In the lab, ZrN (Fm-3m) shows a bulk modulus of 249 GPa (cubic rocksalt). Within RPBE, rock-salt ZrN in Fm-3m is found to have a bulk modulus of 238 GPa.
Experiment gives ZnS (F-43m) a highest zone-centre phonon of 276.9 cm⁻¹ (inelastic neutron scattering at room temperature). sphalerite (zinc monosulfide) was studied in vdW-DF3-opt2 (remark: without LO-TO splitting), where its highest zone-center phonon equals 271 cm⁻¹.
Within DFT (r2SCAN), CoTiO3 in R-3 is found to have a cohesive energy of 6.04 eV per atom.
1T-palladium ditelluride was studied in r²SCAN+rVV10, where its cohesive energy equals 3.50 eV per atom.
Within revPBE, Sn2ZnSr2OS6 in P-421m, No. 113 is found to have a formation energy of -1.17 eV per atom.
Measurements on La3Te4 (I-43d) find a = 9.634 Å (Th3P4 type). Within DFT (PBEsol), Th3P4-type La3Te4 is found to have a lattice constant a of 9.525 Å.
Within DFT (PBEsol), MgEu9B20O41S2 in P63/m, No. 176 is found to have a formation energy of -2.73 eV per atom.
In experiments on Ca2Ge (P63mc), the volume is 31.39 Å³/atom (diffraction). Within r²SCAN-L, Ca2Ge in Pnma is found to have a volume of 27.5 Å³ per atom.
Measurements on Cs2AgSbCl6 (Fm-3m) find a volume of 30.32 Å³/atom (213 K, diffraction). caesium silver antimony chloride double perovskite was studied in r²SCAN0, where its volume equals 30.6 Å³ per atom.
In the lab, Na2Ti6O13 (C2/m) shows a band gap of 3.5 eV (powder). Within PBE0, Na2Ti6O13 in C2/m is found to have a calculated least direct gap of 5.47 eV.
matlockite-type lead bromide fluoride was studied in DFT (PBE), where its formation energy equals -1.66 eV per atom.
In the lab, Ag2CrO4 (Pnma) shows a = 10.063, b = 7.029, c = 5.54 Å (diffraction, on the paper's own axes). Within optB86b-vdW, orthorhombic disilver chromate is found to have a lattice constant a of 9.981 Å, a lattice constant b of 6.931 Å and a lattice constant c of 5.547 Å.
Experimentally, CuTlSe2 (I-42d) has a volume of 24.81 Å³/atom (diffraction). Within vdW-DF3-opt2, chalcopyrite CuTlSe2 is found to have a volume of 26.0 Å³ per atom.
Within PBE0, rock salt samarium(II) telluride in Fm-3m, No. 225 (4f electrons in the valence) is found to have a spin moment of Sm of 5.93 μB.
ZrCuRbS3 in Cmcm, No. 63 was studied in revPBE+D3, where its volume equals 21.6 Å³ per atom.
In experiments on Cr (Im-3m), the ordered moment is 0.4 μB (for Cr, bulk). Cr (elemental chromium) in Im-3m, No. 229 was studied in DFT (r2SCAN), where its spin moment of Cr equals 2.52 μB.
Measurements on K2S (Fm-3m) find a = 7.39 Å (fluorite, X-ray diffraction). Within r²SCAN0, antifluorite dipotassium monosulfide is found to have a lattice constant a of 7.396 Å.
Within hybrid DFT (HSE06), B3 beryllium telluride is found to have a volume of 22.3 Å³ per atom.
Within r²SCAN0, Cr3B4 in Immm, No. 71 (remark: in its own antiferromagnetic order) is found to have a magnetic moment of 0.00 μB per atom.
Experiment gives GaTb4SbS9 (Aea2) a volume of 21.94 Å³/atom (293 K, diffraction). Within DFT (PBEsol), GaTb4SbS9 in Aea2, No. 41 is found to have a volume of 21.2 Å³ per atom.
Measurements on Ru4PrP12 (Im-3) find a = 8.052 Å (filled skutterudite). filled skutterudite Ru4PrP12 was studied in SCAN, where its lattice constant a equals 8.047 Å.
Within DFT (r2SCAN), EuLiPSe4 in Ama2, No. 40 is found to have a cohesive energy of 3.53 eV per atom.
cubic caesium silver bismuth chloride was studied in DFT (r2SCAN), where its cohesive energy equals 3.02 eV per atom.
Within HSEsol, ErPO4 in I41/amd (remark: 4f levels left out) is found to have a calculated least direct gap of 8.15 eV.